DFT (LDA) run on trigonal titanium disulphide (space group P-3m1) (remark: without LO-TO splitting) finished: highest phonon wavenumber at q = 0 (without LO–TO splitting) = 385 cm^-1
PET-OMat-S (machine-learned potential) run on CdI2, sheet, +0.75% biaxial strain in its plane (remark: without LO-TO splitting) finished: highest phonon wavenumber at q = 0 (without LO–TO splitting) = 135 cm^-1
DFT-PBEsol run on ZrSiC2 (space group R3m), -0.8% uniaxial strain along [0001] (remark: without LO-TO splitting) finished: highest phonon wavenumber at q = 0 (without LO–TO splitting) = 774 cm^-1
DFT-PBEsol run on tetragonal K3Ta2NbO9 (space group P4/mmm), +4.5% [100]/[001] shear strain (remark: without LO-TO splitting) finished: highest phonon wavenumber at q = 0 (without LO–TO splitting) = 826 cm^-1
RPBE run on tetragonal ordered InP0.5As0.5 (space group P-4m2), ε_[001] = +4.5%, uniaxial (remark: without LO-TO splitting) finished: highest phonon wavenumber at q = 0 (without LO–TO splitting) = 269 cm^-1
SevenNet-l3i5 (machine-learned potential) run on zinc-blende cadmium monosulfide (space group F-43m) (remark: without LO-TO splitting) finished: highest phonon wavenumber at q = 0 (without LO–TO splitting) = 215 cm^-1 [lab value: CdS (F-43m): highest zone-centre phonon = 246 cm⁻¹ (film, 4.1 nm, 100 K, in situ resonant Raman)]
rev-vdW-DF2 run on cubic YSn3 (space group Fm-3m) (remark: without LO-TO splitting) finished: highest phonon wavenumber at q = 0 (without LO–TO splitting) = 96 cm^-1
DFT (r2SCAN) run on trigonal Ga2AlP2Sb (space group P3m1) (remark: without LO-TO splitting) finished: highest phonon wavenumber at q = 0 (without LO–TO splitting) = 397 cm^-1
PBE+D4 run on cuprite red copper oxide (remark: without LO-TO splitting) finished: highest phonon wavenumber at q = 0 (without LO–TO splitting) = 641 cm^-1 [lab value: highest zone-centre phonon = 605 cm⁻¹ (cuprite, single crystal, infrared reflectance with Kramers-Kronig transformation)]
DFT-PBE run on cubic dipotassium sodium aluminum hexafluoride (space group Fm-3m) (remark: without LO-TO splitting) finished: highest phonon wavenumber at q = 0 (without LO–TO splitting) = 550 cm^-1 [lab value: highest zone-centre phonon = 590 cm⁻¹ (infrared band)]
DFT (r2SCAN) run on rhombohedral ordered Sc0.5In0.5N (space group R-3m) (remark: without LO-TO splitting) finished: highest phonon wavenumber at q = 0 (without LO–TO splitting) = 600 cm^-1
PET-OMat-S (machine-learned potential) run on trigonal W4Mo3N7 (space group P3m1) (remark: without LO-TO splitting) finished: highest phonon wavenumber at q = 0 (without LO–TO splitting) = 525 cm^-1
DFT-PBE run on orthorhombic PbSnSSe (space group Pmm2), +4.5% [010]/[100] shear strain (remark: without LO-TO splitting) finished: highest phonon wavenumber at q = 0 (without LO–TO splitting) = 150 cm^-1
PET-OMat-S (machine-learned potential) run on Hf2SnSiO8 (space group Pm) (remark: without LO-TO splitting) finished: highest phonon wavenumber at q = 0 (without LO–TO splitting) = 840 cm^-1
PET-MAD-S 1.6 (machine-learned potential) run on trigonal TiMoAl2 (space group P3m1) (remark: without LO-TO splitting) finished: highest phonon wavenumber at q = 0 (without LO–TO splitting) = 384 cm^-1
DFT-PBE run on β-cobalt monoaluminide, ε_[111] = +2%, uniaxial (remark: without LO-TO splitting) finished: highest phonon wavenumber at q = 0 (without LO–TO splitting) = 331 cm^-1
DFT-PBEsol run on trigonal MgCdZnSe3 (space group P3m1) (remark: without LO-TO splitting) finished: highest phonon wavenumber at q = 0 (without LO–TO splitting) = 298 cm^-1
DFT (LDA) run on beta-H2CdO2, biaxial ε∥ = -2.4%, (0001) plane (remark: without LO-TO splitting) finished: highest phonon wavenumber at q = 0 (without LO–TO splitting) = 3500 cm^-1 [lab value: unstrained H2CdO2 (P-3m1): highest zone-centre phonon = 3607 cm⁻¹ (powder, infrared absorption)]
DFT-PBEsol run on MgZnH2F2 (space group Cmmm) (remark: without LO-TO splitting) finished: highest phonon wavenumber at q = 0 (without LO–TO splitting) = 1471 cm^-1
PET-OMAD-S (machine-learned potential) run on orthorhombic AlW6 (space group Fmmm) (remark: without LO-TO splitting) finished: highest phonon wavenumber at q = 0 (without LO–TO splitting) = 344 cm^-1
DFT-PBEsol run on rhombohedral CdZn4S3Se2 (space group R3m) (remark: without LO-TO splitting) finished: highest phonon wavenumber at q = 0 (without LO–TO splitting) = 336 cm^-1
DFT-PBE run on hexagonal tungsten silicide (space group P6_222), ε_biax = -3.6% in the (0001) plane, all other strains zero (remark: without LO-TO splitting) finished: highest phonon wavenumber at q = 0 (without LO–TO splitting) = 466 cm^-1 [lab value: WSi2 (I4/mmm): highest zone-centre phonon = 450 cm⁻¹ (film, Raman scattering)]
PET-OMAD-S (machine-learned potential) run on tetragonal tantalum monophosphide (space group I4_1md), ε_[100] = -1.6%, uniaxial (remark: without LO-TO splitting) finished: highest phonon wavenumber at q = 0 (without LO–TO splitting) = 396 cm^-1 [lab value: unstrained TaP (I41md): highest zone-centre phonon = 411 cm⁻¹ (single crystal, Raman at room temperature)]
MACE-MPA-0 (machine-learned potential) run on MoPd2Co3Si3 (space group Amm2) (remark: without LO-TO splitting) finished: highest phonon wavenumber at q = 0 (without LO–TO splitting) = 357 cm^-1
PBEsol+D3 run on orthorhombic silicon(IV) selenide (space group Ibam) (remark: doubtful: it relaxed to a cell whose proportions differ from the given one's by over 8%; without LO-TO splitting) finished: highest phonon wavenumber at q = 0 (without LO–TO splitting) = 507 cm^-1 [lab value: highest zone-centre phonon = 515 cm⁻¹ (bulk chain structure of edge-sharing tetrahedra, Raman)]
DFT-PBEsol run on trigonal VMoCSi (space group P3m1) (remark: without LO-TO splitting) finished: highest phonon wavenumber at q = 0 (without LO–TO splitting) = 652 cm^-1
Stillinger-Weber (force field) run on Hg2Zn2S3Se (space group P3m1) (remark: without LO-TO splitting) finished: highest phonon wavenumber at q = 0 (without LO–TO splitting) = 447 cm^-1
DFT (r2SCAN) run on chalcopyrite silver gallium disulfide (remark: without LO-TO splitting) finished: highest phonon wavenumber at q = 0 (without LO–TO splitting) = 359 cm^-1 [lab value: highest zone-centre phonon = 368.3 cm⁻¹ (E(TO) mode)]
PET-MAD-S 1.6 (machine-learned potential) run on LiPdGa2 (space group Fm-3m), +0.8% biaxial strain in the (001) plane (remark: without LO-TO splitting) finished: highest phonon wavenumber at q = 0 (without LO–TO splitting) = 358 cm^-1
SevenNet-0 (machine-learned potential) run on trigonal Zn4GeSiO8 (space group P3m1) (remark: without LO-TO splitting) finished: highest phonon wavenumber at q = 0 (without LO–TO splitting) = 875 cm^-1
DFT (r2SCAN) run on YGa2 (space group P6/mmm), +3% uniaxial strain along [0001], other dimensions held (remark: without LO-TO splitting) finished: highest phonon wavenumber at q = 0 (without LO–TO splitting) = 277 cm^-1
SevenNet-l3i5 (machine-learned potential) run on Mn3Co3GaSi (space group P4mm) (remark: doubtful: it relaxed to a cell whose proportions differ from the given one's by over 8%; without LO-TO splitting) finished: highest phonon wavenumber at q = 0 (without LO–TO splitting) = 424 cm^-1